DFT results

formula & space group & case & lab value & theory & remark & volume [Å³/atom] \\
\hline
VSe & P63/mmc & +1.2% biaxial strain in the (10-10) plane & unstrained VSe (P63/mmc): volume = 16.59 Å³/atom (diffraction) & DFT-PBEsol & not the ground state & 17 \\
FeRh4ZnPb2 & P4/mmm & - & - & MACE-MPA-0 (machine-learned potential) & - & 16 \\
SnSeTe & I212121 & - & - & DFT (r2SCAN) & doubtful: two programs disagree under PBEsol & 37 \\
Hf$_{3}$TiCr$_{2}$Si$_{4}$ & Amm2 & - & - & DFT (r2SCAN) & - & 15 \\
Ga$_{3}$Al$_{2}$N$_{4}$P & R3m & +1.2% uniaxial strain along [0001] & - & PET-OMAD-S (machine-learned potential) & - & 13 \\
Ag$_{2}$SiSSe$_{2}$ & Cmc2$_{1}$ & - & - & DFT-PBEsol & - & 23 \\
C7H4Br2Se & P21/m & - & - & rVV10 & - & 14 \\
BaPb$_{2}$ & Pnma & - & - & B3LYP & - & 42 \\